Simulation summary

Formula; Symmetry; Case; Functional; Remark; Result; expt.
Sc3AgAl2; P4/mmm; -; HSE06; -; theoretical E_gap 0.0 eV; -
Ca2CuO3; Immm; -2% biaxial strain in the (100) plane; MS0; -; electronic density of states near the Fermi level (within about 0.2 eV) 0.110 states/eV per atom; -
Au4Pd3; I4/mmm; on the lattice of Au4Cu3; r²SCAN; -; electronic density of states near the Fermi level (within about 0.2 eV) 0.576 states/eV per atom; -
BeCd3Se4; R3m; -; PET-OMat-S (machine-learned potential); -; formation energy -0.6 eV/atom; -
L12 ZrPt3; Pm-3m; +1.5% biaxial strain in the (001) plane, other dimensions held; HSE06; -; lowest optical phonon frequency at Γ (imaginary shown as negative) 103.5 1/cm; -
LaPdAgGa2; I-4m2; -; HSE06; doubtful: it relaxed to a cell whose proportions differ from the given one's by over 8%; electronic density of states near the Fermi level (within about 0.2 eV) 0.493 states/eV per atom; -
Cd4Zn3S6Se; R3m; under an applied pressure of 3 GPa; MACE-MPA-0 (machine-learned potential); -; average volume per atom 23 Å³ per atom; -
rutile GeO2; P42/mnm; +1.6% axial strain along [001] at fixed cross-section; revPBE0; -; theoretical E_gap 4.2 eV; unstrained GeO2 (rutile, P42/mnm): band gap 4.68 eV (10 K, optical absorption)
RuRhCdSn; F-43m; at the lattice parameters of RuRhZnSn; PET-OMat-S (machine-learned potential); without LO-TO splitting; highest Γ-point phonon frequency 224 1/cm; -
HfTiN2O; I4mm; +0.8% isotropic strain within the (110) plane; BLYP+U; -; "strain-induced change in total energy 2.224 meV per atom; half-trace of the in-plane stress tensor (compression negative) 2.673 GPa"; -
kesterite Cu2ZnGeS4; -; +2% isotropic strain within the (100) plane; PET-OMAD-S+D3(BJ) (machine-learned potential); -; "strain-induced change in total energy 3.748 meV per atom; half-trace of the in-plane stress tensor (compression negative) 1.720 GPa"; -
Ba2BiI; R-3m; -; HSE06; -; effective mass of electrons 0.39 m₀; -
Ag5Sn; R32; on the lattice of Pd5Sn; rSCAN; -; electronic density of states near the Fermi level (within about 0.2 eV) 0.234 states/eV per atom; -
TlZnInI2Br4; C2; -; rev-vdW-DF2; -; effective mass of electrons 0.88 m₀; -
HfS2BrCl; P1; -; r2SCAN+D3(BJ); -; formation energy -1.6 eV/atom; -
In7PAs6; R3m; -; PET-OMat-S (machine-learned potential); -; "lowest optical phonon frequency at Γ (imaginary shown as negative) 25.11 1/cm; average lattice thermal conductivity at 300 K 17.57 W m⁻¹ K⁻¹; phonon thermal conductivity κ_ph in the plane normal to c at 300 K 17.47 W m⁻¹ K⁻¹; c-axis component of the lattice thermal conductivity tensor at 300 K 17.79 W m⁻¹ K⁻¹; mean phonon thermal conductivity κ_ph at 300 K, excluding phonon-isotope scattering 17.60 W m⁻¹ K⁻¹"; -
Pt2AgGa; P4/mmm; -; PBEsol; -; average volume per atom 15 Å³ per atom; -
W5TiN6; P3m1; -; PBEsol; -; theoretical E_gap 0.0 eV; -
InAl2N3; Imm2; -; revPBE0; -; theoretical E_gap 3.6 eV; -
Ta3Mn3Ir3Al2Tl; Imm2; -1.5% isotropic strain within the (001) plane; PBEsol; -; lowest optical phonon frequency at Γ (imaginary shown as negative) 93.08 1/cm; -
WCo; P4/mmm; -; r²SCAN; -; formation energy 0.2 eV/atom; -
KLiO; Cmce; +1.5% shear strain between [100] and [010]; PBEsol; -; static relative permittivity 11; -
TeSe2; C2; +1.6% uniaxial strain parallel to [010]; HSE06+D3; -; "lattice parameter a 7.963 Å; lattice parameter b 4.447 Å; c-axis length 5.198 Å; mass per unit volume 5.152 g/cm^3; mean nearest-neighbour (NN) spacing 2.440 Å; d_min(Se–first shell) 2.381 Å"; -
ZrOSe; P4/nmm; -; PBEsol; -; average volume per atom 15 Å³ per atom; -